Simulation summary

| crystal | symmetry | functional | mean atomic volume [Å³/atom] | observed |
|---|---|---|---|---|
| Cu2CoSiO5 | C2/m | r2SCAN+U | 11 | - |
| hexagonal WC | - | r²SCAN | 10 | volume = 10.38 Å³/atom (300 K, diffraction) |